In₂GaAl₃As₆ in Cm | PBE | theoretical smallest direct gap 0.502 eV
HfZr₂SiO₈ in C2/m, ε = -3% along [100], all other strain components zero | PBEsol | mean distance to the nearest neighbour 1.896 Å | shortest distance from O to its first shell of neighbours 1.807 Å | longest distance from O to its first shell of neighbours 2.105 Å
B2 CsCl, +0.5% isotropic strain within the (111) plane | revPBE+D3 | energy relative to the unstrained cell 0.216 meV/atom | mean in-plane stress, positive in tension 0.174 GPa
HfSiO₄ in P6̄m2 | HSE06@PBE | theoretical band gap 6.36 eV; vs experiment: HfSiO4 (amorphous): band gap = 6.0 eV
In₂CN in P4/mmm | PBE | density of states within about 0.2 eV of the Fermi level 0.479 states/eV per atom | mean Fermi velocity 4.951 10⁵ m/s
Heusler TiFe2Sn in Fm-3m, -1.6% biaxial strain in the (001) plane | r2SCAN | density 8.764 g/cm³ | mean distance to the nearest neighbour 2.578 Å | shortest distance from Ti to its first shell of neighbours 2.578 Å | longest distance from Ti to its first shell of neighbours 2.578 Å | strain normal to the (001) plane 1.114 %
Cd₄Te₃Se in P4̄3m | HSE06 | theoretical band gap 1.30 eV
In₄Cl₃Br in P4/mmm | LDA | theoretical smallest direct gap 0.726 eV
GeSi2S6 in C222 | PBE (remark: doubtful) | electron effective mass 0.27 electron masses
PbGeBiAs in R3m, -1.5% isotropic strain within the (101̄0) plane | rev-vdW-DF2 | lattice constant c 29.43 Å | density 8.233 g/cm³ | mean distance to the nearest neighbour 2.656 Å | shortest distance from Ge to its first shell of neighbours 2.436 Å | longest distance from Ge to its first shell of neighbours 2.448 Å | strain normal to the (10-10) plane 0.963 %
cubic K₂SnBr₆, -1.6% isotropic strain within the (001) plane | PBEsol | volume 31.8 Å³ per atom
Ga₃Al₅N₈ in P3m1, P3m1 ordering, 12% unlike pairs | PBEsol | volume 10.8 Å³ per atom
Sc₂TiAlO₆ in P4/mmm | SevenNet-l3i5 (machine-learned potential) | volume 10.6 Å³ per atom
BiSbSeTe₂, 2D form | PBE+D3(BJ) (remark: doubtful) | ionization energy 5.08 eV
Ta₄OsFe₂Ir in R3̄m | PBEsol | density of states within about 0.2 eV of the Fermi level 0.829 states/eV per atom | spin polarisation near the Fermi level 28.35 % | largest spin moment on one atom 1.704 μB
SnSb2Te4, sheet, +1.5% biaxial strain in its plane | PBEsol | mean distance to the nearest neighbour 3.051 Å | height between the outermost atoms 10.84 Å | shortest distance from Sn to its first shell of neighbours 3.125 Å | longest distance from Sn to its first shell of neighbours 3.125 Å
Zn₂SSe in P3m1 | LDA | lattice constant a 3.843 Å | lattice constant c 12.60 Å | density 4.981 g/cm³ | mean distance to the nearest neighbour 2.336 Å
Nd2Mn3FeGe4 in P-4m2 | PBE | lattice constant a 3.998 Å | lattice constant c 10.95 Å
RuNiSi₄ in R3̄m, at p = 2.5 GPa | MACE-MPA-0 (machine-learned potential) | volume 14.1 Å³ per atom
GaBS₂ in P6̄m2, -1.2% isotropic strain within the (0001) plane | rev-vdW-DF2 | volume 16.9 Å³ per atom
CoB in Cmcm, ε_[100] = -1.2%, uniaxial | PBE | volume 7.8 Å³ per atom; vs experiment: unstrained CoB (Pnma): volume = 7.86 Å³/atom (diffraction)
MgCdS₂ in R3m | PBE | theoretical band gap 1.95 eV
PbMg₂SeTe₂ in Imm2, ε_[010] = -1%, uniaxial | r2SCAN | energy relative to the unstrained cell 0.237 meV/atom | uniaxial stress, positive in tension -0.221 GPa
GdMoO₄Cl in C2/m | PBE+U | lattice constant a 10.37 Å | lattice constant b 7.404 Å | lattice constant c 6.968 Å | β of the conventional cell 106.9 °